Simulation summary

At the HSE06 level, rhombohedral BiIn3O6 (space group R3) shows a calculated min. direct gap of 3.459 eV.

At the PET-OMAD-S (machine-learned potential) level, rhombohedral B2NP (space group R3m) (+1.5% biaxial strain in (0001), no Poisson relaxation) shows an E(ε) − E(0) of 5.734 meV per atom and a mean in-plane normal stress in the tension-positive convention of 6.926 GPa.

According to PBE, trigonal Ta6C2N (space group P312) (+1.5% (0001) biaxial strain) has a cell volume per atom of 14 Å3/atom.

According to MS2, orthorhombic VSnS4 (space group Cmmm) (P = 0.5 GPa) has a magnetic moment per atom of 0.2 μB per atom.

According to PET-MAD-S 1.6 (machine-learned potential), trigonal NbSiC2 (space group P3m1) (P3m1 chemical order, 38% hetero-pairs) has an arithmetic mean of the Voigt and Reuss shear moduli of 91.09 GPa, a VRH Young's modulus of 236.8 GPa, a highest Γ-point phonon frequency of the simulation cell of 841.0 cm-1 and a relative energy E_rel (reference: P63mc ordering) of -38.77 meV per atom.

According to r2SCAN, HfTiO4 (space group Cmmm) has an energy relative to the P-4m2 phase of -75.57 meV per atom.

According to B3LYP, GaScO3 (space group R-3) has a calculated min. direct gap of 6.544 eV.

At the r2SCAN level, trigonal Co3Al (space group P-3m1) (uniaxially strained by -3% along [11-20]) shows an electronic density of states near the Fermi level (within about 0.4 eV) of 0.770 states/eV per atom and a maximum local spin moment of 2.035 μ_B.

At the HSE06@PBE level, CsLi3S2 (space group P-3m1) (-1% biaxial strain in the (0001) plane) shows a calculated min. direct gap of 3.829 eV.

According to HSE06+D3(BJ), rhombohedral BeZnS2 (space group R3m) (+3% (0001) biaxial strain) has a calculated min. direct gap of 4.462 eV.

At the PBE level, double perovskite Cs2AgAsCl6 shows a cell volume per atom of 29 Å3/atom.

At the PBEsol level, Ga4As3Sb (space group Cm) (+1.5% biaxial strain in the (001) plane) shows an E(ε) − E(0) of 3.642 meV per atom and a mean in-plane normal stress in the tension-positive convention of 1.655 GPa.

According to revPBE, tetragonal IrCo2 (space group I4/mcm) (remark: doubtful: it includes the strain energy of another functional's geometry) has an E_f of 0.4 eV atom⁻¹.

According to r2SCAN, tetragonal CsGeBrI2 (space group P4/mmm) has a lattice parameter a of 5.981 Å, a c of 5.520 Å, a ρ of 4.535 g/cm^3 and an average distance from each atom to its closest neighbor of 3.114 Å.

According to PBE, Pb4SSeTe2 (space group P2/m) has a shortest center-to-vertex distance in the Te coordination polyhedron of 3.239 Å and a distance from tellurium to the furthest atom in its first coordination sphere of 3.287 Å.

According to PBEsol, trigonal MnRu2Co (space group P3m1) has an E_f of 0.1 eV atom⁻¹.

In experiments on PbO (P4/nmm), the volume is 19.83 Å³/atom (295 K, diffraction). At the LDA level, litharge (PbO) shows a cell volume per atom of 19 Å3/atom.

According to PW91, MoNbN2 (space group P-6m2) (+1.6% uniaxial strain along [0001]) has an electronic density of states near the Fermi level (within about 0.2 eV) of 0.506 states/eV per atom and an average Fermi velocity of 3.588 10⁵ m/s.

According to PBEsol, rhombohedral SbGaS3 (space group R3c) (P = 0.5 GPa) has a calculated energy band gap of 0.8 eV.

According to BLYP+U, CaCoO2 (space group P4/mmm) (+1.6% uniaxial strain along [100]) has a magnetic moment per atom of 0.7 μB per atom.

According to BLYP, monoclinic LaTiFe4Si4 (space group C2/m) (uniaxially strained by -1.5% along [010]) (remark: doubtful) has a maximum local spin moment of 0.226 μ_B.

According to PBEsol, monoclinic ordered Sn0.4Si0.6 (space group Cm) (-2% (001) biaxial strain) has an E(ε) − E(0) of 7.526 meV per atom and a mean in-plane normal stress in the tension-positive convention of -2.137 GPa.

At the r2SCAN level, tetragonal HgAlGaSe4 (space group I-4) shows a cell volume per atom of 26 Å3/atom.

At the GFN1-xTB (tight binding) level, tetragonal ordered In0.2Ga0.8As (space group I-4) shows a single-crystal elastic constant C44 of 34.00 GPa, a Hill-averaged Poisson ratio of 0.304, a Vickers hardness (empirical model) of 4.071 GPa, a polycrystalline longitudinal sound velocity of 4.263 km/s, a transverse elastic wave velocity in the polycrystal of 2.261 km/s and a Debye temperature (elastic) of 260.1 K.